{"formula": "(001)-oriented tetragonal scheelite BiVO4 surface", "case": "film thickness 8.7 Å", "xc": "LDA", "VBM depth below vacuum [eV]": 7.48}
{"formula": "rhombohedral ordered Hf0.5Ti0.5C", "sg": "R-3m, No. 166", "case": "point defect O_C, 1 of 14 replaced", "xc": "PBE", "ΔE_sub [eV]": -4.23}
{"formula": "monoclinic magnesium zinc oxide (Mg5Zn2O7)", "sg": "C2/m, No. 12", "case": "point defect Cu_Mg (site 1 of 3), with 20% copper", "xc": "revPBE", "net μ_spin per cell [μB]": 1, "largest on-site spin moment [μB]": 0.599}
{"formula": "(110)-oriented rock-salt TiN surface", "case": "film thickness 6.0 Å", "xc": "PET-OMAD-S (machine-learned potential)", "surface energy per unit area [J/m^2]": 3.10}
{"formula": "zinc-blende GaP", "sg": "F-43m", "case": "(110) surface, 7.7 Å film", "xc": "PBE+D3(BJ)", "remark": "doubtful: it includes the strain energy of another functional's geometry", "surface energy per unit area [J/m^2]": 1.05, "experiment": "surface energy 1.9 J/m² (zinc-blende, (110) face)"}
{"formula": "rhombohedral indium gallium aluminum oxide (InGaAl2O6)", "sg": "R3, No. 146", "case": "point defect Li_i^{×}, vs. pure elements, 40 atoms/cell", "xc": "BLYP", "remark": "doubtful: it includes the strain energy of another functional's geometry", "formation enthalpy [eV]": 1.22}
{"formula": "Co", "case": "(111) surface slab, t ≈ 10 Å, outermost Co atoms replaced with Cu", "xc": "PBEsol", "electronic density of states near the Fermi level (within about 0.2 eV) [states/eV per atom]": 0.846, "spin polarization around the Fermi energy [%]": -58.44, "largest on-site spin moment [μB]": 1.668}
{"formula": "triclinic Mg-La-In-Pb compound Mg2La12InPb", "sg": "P1, No. 1", "xc": "r2SCAN", "electronic density of states near the Fermi level (within about 0.4 eV) [states/eV per atom]": 1.184, "formation energy referenced to the Cm phases of MgLa6In and MgLa6Pb [meV/atom]": -1.530}
{"formula": "rutile HfO2", "sg": "P4_2/mnm, No. 136", "xc": "MACE-MPA-0+D3(BJ) (machine-learned potential)", "heat of formation [eV atom⁻¹]": -3.76, "experiment": "HfO2 (P21/c): formation enthalpy -1145 kJ/mol (298 K, Barin thermochemical tables)"}
{"formula": "CaMnSi", "sg": "P4/nmm", "xc": "LDA", "total magnetic moment per atom [μ_B/atom]": 0.70}
{"formula": "monoclinic HfSn3Ge2Si2O16", "sg": "C2, No. 5", "xc": "mBJ", "remark": "doubtful", "hole conductivity effective mass (directional harmonic mean) [m_0]": 7.779}
{"formula": "InAs", "case": "(110) film, about 9 Å thick, with P for the outermost As", "xc": "PBE", "calculated minimum direct energy gap [eV]": 0.816}